## triclinic V₃Se₄ (space group P-1), +0.75% [100] uniaxial strain
PBEsol results
lattice constant a: 3.315 Å
lattice constant b: 6.063 Å
lattice constant c: 6.802 Å
density: 6.506 g/cm³
mean distance to the nearest neighbour: 2.458 Å
shortest distance from Se to its first shell of neighbours: 2.413 Å

## PuPt2 (space group Fd-3m)
optB88-vdW+SOC results
density of states within about 0.2 eV of the Fermi level: 2.273 states/eV per atom
largest spin moment on one atom: 4.696 μB
largest orbital moment on one atom, in size: 2.552 μB

## Na5H4F (space group R-3m)
mBJ results
hole mass (harmonic mean over directions): 4.736 m_e

## monoclinic SiBr₄ (space group C2/c)
mBEEF results
median energy of the optical transitions: 9.886 eV

## triclinic C₈Br₈O₂Te₂ (space group P-1)
PBEsol results
remark: doubtful: it includes the strain energy of another functional's geometry
energy of formation: 0.14 eV per atom

## triclinic BaAg₂GeSSe₃ (space group P1)
GW (G0W0 from r²SCAN) results
calculated smallest direct gap: 1.566 eV

## corundum-type V₂O₃ (space group R-3c), P = 6 GPa
HSE06 results
net moment: 0.80 μB per atom

## orthorhombic In₃BiO₇ (space group Cmcm)
mBEEF results
remark: doubtful: it includes the strain energy of another functional's geometry
energy of formation: -1.42 eV per atom

## C5H5ClISb (space group P21/m)
r²SCAN+D3(BJ) results
energy of formation: 0.08 eV per atom

## rhombohedral MgTi₄Ag₂Zn (space group R-3m)
PBEsol results
net moment: 0.25 μB per atom

## TaTiCo6 (space group I4mm)
GAM results
remark: doubtful
energy of formation: -0.03 eV per atom

## triclinic BaAu₂SiS₃Se (space group P1), ordered P1 structure with 40% unlike-atom pairs
r²SCAN results
energy relative to the P1 order with 50% unlike pairs: -0.947 meV/atom

## Hg3STe2 (space group P3m1), on the lattice of Cd3STe2
PBEsol results
bulk modulus: 49 GPa

## K2AlF6 (space group P-3m1)
SevenNet-0 (machine-learned potential) results
elastic constant C44: 8.29 GPa
Poisson's ratio (Hill average): 0.328
longitudinal speed of sound in a polycrystal: 4.297 km/s
transverse speed of sound in a polycrystal: 2.174 km/s
elastic Debye temperature: 295.5 K

## PbHOBr (space group P63mc)
HSE06 results
calculated smallest direct gap: 3.996 eV
hole mass (harmonic mean over directions): 1.599 m_e

## Fe3InSn2 (space group P6/mmm)
PBEsol results
remark: not the ground state
density: 8.383 g/cm³
mean distance to the nearest neighbour: 2.626 Å
lattice constant a: 5.235 Å
lattice constant c: 4.337 Å
mean distance from the In site to its 6 nearest neighbours: 2.618 Å

## TiP-type HfAs (space group P63/mmc), +2% biaxial strain in the (0001) plane
PET-OMat-S (machine-learned potential) results
volume: 20.4 Å³ per atom

## trigonal Li₂SrSe₂ (space group P-3m1)
MACE-MPA-0+D3(BJ) (machine-learned potential) results
lowest optical phonon at the zone centre (negative if imaginary): 98.81 cm⁻¹

## cubic NaBaCoH₆ (space group F-43m)
LC-ωPBE results
volume: 12.0 Å³ per atom

## W2TiVO8 (space group Cmmm)
HISS results
remark: not the ground state
volume: 10.5 Å³ per atom

## CO₂-III (space group Cmce)
rev-vdW-DF2 results
volume: 14.2 Å³ per atom
observed: CO2 (Pa-3): volume = 14.82 Å³/atom (150 K, diffraction)

## triclinic HfTiZr₂O₂ (space group P1), P = 1.5 GPa
r²SCAN results
longest distance from Zr to its first shell of neighbours: 2.368 Å
change in volume: -0.831 %

## monoclinic Rh₂NiSe₆ (space group C2/m)
PBEsol results
volume: 18.3 Å³ per atom

## rhombohedral CdZn₃Se₃Te (space group R3m)
GW (G0W0 from r²SCAN) results
calculated smallest direct gap: 1.800 eV

## orthorhombic SrZnF₄ (space group Cmcm)
PBEsol results
volume: 14.2 Å³ per atom
observed: SrZnF4 (I41/a): volume = 14.42 Å³/atom (diffraction)

## orthorhombic AgAuGa₈ (space group C222)
MACE-MPA-0 (machine-learned potential) results
remark: doubtful: it relaxed to a cell whose proportions differ from the given one's by over 8%
volume: 19.3 Å³ per atom

## AgCdInSe3 (space group P1), Cm order with 71% unlike pairs
LDA results
calculated band gap: 0.00 eV

## trigonal Hg₃Zn₃Se₄Te₂ (space group P3m1), under biaxial strain of +1% in the (0001) plane
B3LYP results
remark: doubtful: the k-mesh, or the interpolation on it, may be too coarse
calculated band gap: 0.35 eV

## C10H4Cl4N2O2 (space group C2/c)
LDA results
volume: 12.0 Å³ per atom
observed: volume = 13.57 Å³/atom (173 K, diffraction)

## trigonal LiTlTiF₆ (space group P312)
HSE06+BSE results
binding energy of the lowest direct exciton: 2.202 eV
energy of the lowest bright exciton: 3.412 eV
refractive index at 589 nm with excitons: 1.778

## monoclinic C₂₆H₁₂Br₄GaS₁₄ (space group P2₁/m), under biaxial strain of +0.8% in the (001) plane
r²SCAN+D3(BJ) results
density of states within about 0.4 eV of the Fermi level: 0.056 states/eV per atom

## hexagonal Mg₃RuPd₂Pb₃ (space group P-62m)
PBEsol results
calculated band gap: 0.00 eV